{"compound": "Fe2Ni3", "space_group": "C2/m", "method": "r2SCAN meta-GGA", "total magnetic moment per atom [μB/atom]": 1.59, "lab value": "Fe0.4Ni0.6 (alloy, Fm-3m): saturation moment per atom 1.5 μB (magnetisation)"}
{"compound": "SrCdSnSe4", "space_group": "Ama2", "method": "r2SCAN+rVV10", "shear modulus [GPa]": 18, "tensile modulus [GPa]": 46}
{"compound": "Ga2TeS2", "space_group": "I4_1md", "method": "r2SCANh", "calculated band gap [eV]": 3.09}
{"compound": "Cs2GeF6", "space_group": "Fm-3m", "method": "r2SCAN meta-GGA", "mass density [g cm⁻³]": 4.15, "formation energy ΔEcp relative to the most competing phases [meV per atom]": -65, "atomization energy per atom [eV/atom]": 4.19, "lab value": "density 4.1 g/cm³ (I1_1)"}
{"compound": "LiLa(CN2)2", "space_group": "P2_1/m", "method": "HSE06 hybrid DFT", "calculated direct band gap [eV]": 4.37}
{"compound": "CaO", "space_group": "P6_3/mmc", "system": "(0001) facet", "method": "r2SCAN+rVV10", "surface energy [J m-2]": 0.81, "lab value": "CaO (Fm-3m): mean surface energy 1.3 J/m²"}
{"compound": "Pt5ZnAl2", "space_group": "Cmmm", "system": "(111) surface", "method": "r2SCAN meta-GGA", "electron work function [eV]": 4.89}
{"compound": "CaIn2F8", "space_group": "C2/m", "system": "element: F, site: F1", "method": "the Bethe-Salpeter equation for an X-ray absorption spectrum (on r2SCAN's bands)", "remark": "at one of F's 3 sites", "σ_abs at the first F K-edge XAS peak (BSE) [Mb]": 0.87}
{"compound": "Bi3AsTe2", "space_group": "C2/c", "method": "r2SCAN+rVV10, for the best-conducting or the mean polarisation", "remark": "above a zero of ε1 at 6.57 eV that is too damped to count", "energy of the lowest-lying plasmon mode for the most conducting or the mean polarization [eV]": 15.28}
{"compound": "BeGeN2", "space_group": "I-42d", "system": "temperature: 300", "method": "r2SCAN+U", "phonon thermal conductivity in the c direction at room temperature from the BTE with r2SCAN+U force constants [W/m-K]": 88.21}
{"compound": "CeCr2Si2C", "space_group": "P4/mmm", "method": "r2SCAN meta-GGA", "average volume per atom [Å^3/atom]": 14.3, "lab value": "volume 14.20 Å³/atom (diffraction)"}
{"compound": "stibnite (Sb2S3)", "method": "r2SCAN+rVV10", "binding energy EB of the indirect exciton screened by both electronic and ionic polarisation [eV]": 0.0029, "Eb (lowest exciton, electronic + ionic screening) [eV]": 0.00292, "radius of the lowest excitonic state with phonon screening [Å]": 45.7, "phonon energy at which the cumulative ionic screening reaches 90% of its total [meV]": 38, "relative lowering of the binding energy Eb of the lowest-lying exciton, direct or indirect, by lattice polarization [%]": 92}
{"compound": "Ti9SnO20", "space_group": "I-4", "system": "element: O", "method": "HSE06, with a core hole", "difference between the highest and lowest site-resolved oxygen 1s binding energies in HSE06 [eV]": 0.19}
{"compound": "V8InC4", "space_group": "C2/m", "method": "r2SCAN meta-GGA", "ρph(300 K) along the best-conducting direction (r2SCAN) [μΩ-cm]": 62.71}
{"compound": "Li2MgIn8", "space_group": "P4/mmm", "method": "r2SCAN meta-GGA", "mass density [g cm⁻³]": 6.03, "formation energy ΔEcp relative to the most competing phases [meV per atom]": 32, "atomization energy per atom [eV/atom]": 2.34, "density of states at the Fermi level [per eV per atom]": 0.39}
{"compound": "Ca2N", "space_group": "R-3m", "system": "(01-18) facet", "method": "r2SCAN+rVV10", "electron work function [eV]": 2.62, "lab value": "Ca2N (R-3m): work function 2.6 eV (plane perpendicular to the anionic electron layer)"}